First-principles data

PBE+D2 predicts that AlInGaP<sub>2</sub>As (#25) (superlattice, 1/1 stacking) has a calculated band gap E<sub>g</sub> of 1.03 eV.
PBE+D3(BJ) gives a sheet of Bi2SeTe2 (two layers, parallel, Te over Se) a calculated band gap E<sub>g</sub> of 0.48 eV.
PBE predicts that a two-dimensional structure of HfSSe has a calculated band gap E<sub>g</sub> of 0.72 eV.
HSE06@PBE predicts that a two-dimensional structure of molybdenum diselenide (MoSe<sub>2</sub>) (bilayer, 180° twist, Se on top of Se) has a calculated band gap E<sub>g</sub> of 1.91 eV.
LDA gives Ag4TiS4 (I-42m) (remark: doubtful: it relaxed to a cell whose proportions differ from the given one's by over 8%) a calculated band gap E<sub>g</sub> of 0.58 eV.
GW (G₀W₀@PBE) predicts that H<sub>2</sub>Cd<sub>2</sub>O<sub>2</sub>BrCl (#156) (superlattice, 1/1 stacking) has a calculated band gap E<sub>g</sub> of 3.50 eV.
LDA predicts that MoGeSi (#107) has a calculated band gap E<sub>g</sub> of 0.00 eV.
HSE06@PBE gives ordered Ga<sub>0.5</sub>Al<sub>0.25</sub>In<sub>0.25</sub>P (#17) (superlattice, 2/2 stacking) a calculated band gap E<sub>g</sub> of 2.08 eV.
PBEsol gives ordered Mg<sub>0.5</sub>Cd<sub>0.5</sub>SiAsP (#5) (superlattice, 1/1 stacking) a calculated band gap E<sub>g</sub> of 1.24 eV.
LDA (VWN) gives a two-dimensional structure of MoSTe (parallel bilayer, Te-on-S stacking) a calculated band gap E<sub>g</sub> of 0.00 eV.
PBEsol gives ordered Cd<sub>0.5</sub>Hg<sub>0.5</sub>S<sub>0.75</sub>Se<sub>0.25</sub> (#38) (superlattice, 1/1 stacking) a calculated band gap E<sub>g</sub> of 0.00 eV.
PBE+D3(BJ) gives a two-dimensional structure of ScSbSe<sub>2</sub>Te a calculated band gap E<sub>g</sub> of 0.61 eV.
rSCAN predicts that ordered Si<sub>0.375</sub>Ge<sub>0.375</sub>Sn<sub>0.25</sub> (#6) (superlattice, 1/1 stacking) has a calculated band gap E<sub>g</sub> of 0.00 eV.
When AlP (phase not stated) is measured, the band gap is 2.45 eV (approximate). GW (G₀W₀@PBE) gives wurtzite aluminum phosphide a calculated band gap E<sub>g</sub> of 2.75 eV.
rev-vdW-DF2 predicts that a two-dimensional structure of boron phosphide (BP) (two monolayers stacked with a 180° twist, boron over hollow sites) has a calculated band gap E<sub>g</sub> of 0.45 eV.
PBE+D3(BJ) predicts that a two-dimensional structure of tungsten diselenide (WSe<sub>2</sub>) (bilayer, 180° twist, Se on top of Se) has a calculated band gap E<sub>g</sub> of 1.47 eV.
LDA predicts that a two-dimensional structure of WSSe has a calculated band gap E<sub>g</sub> of 1.84 eV.
PBE0@PBE gives Li<sub>2</sub>TaSbS<sub>6</sub> (#146) (superlattice, 1/1 stacking) a calculated band gap E<sub>g</sub> of 1.12 eV.
Experimentally, GaP (wurtzite, P63mc) has a band gap of 2.13 eV (nanostructure, 4 K). HSE06 gives wurtzite gallium phosphide (#186) a calculated band gap E<sub>g</sub> of 2.10 eV.
r2SCAN+rVV10 gives a two-dimensional structure of molybdenum ditelluride (MoTe<sub>2</sub>) a calculated band gap E<sub>g</sub> of 1.17 eV.
PBE gives Cu<sub>2</sub>ScGaO<sub>4</sub> (#164) (superlattice, 1/1 stacking) a calculated band gap E<sub>g</sub> of 1.07 eV.
PBE+U gives HfMoV2O8 (C222) (1 + 1 superlattice) a calculated band gap E<sub>g</sub> of 0.00 eV.
rSCAN gives a two-dimensional structure of carbon (C) (untwisted bilayer, C facing a hollow of the other layer) a calculated band gap E<sub>g</sub> of 0.00 eV.
PBE gives NiVPt (P4/nmm) (1 + 1 superlattice) a calculated band gap E<sub>g</sub> of 0.00 eV.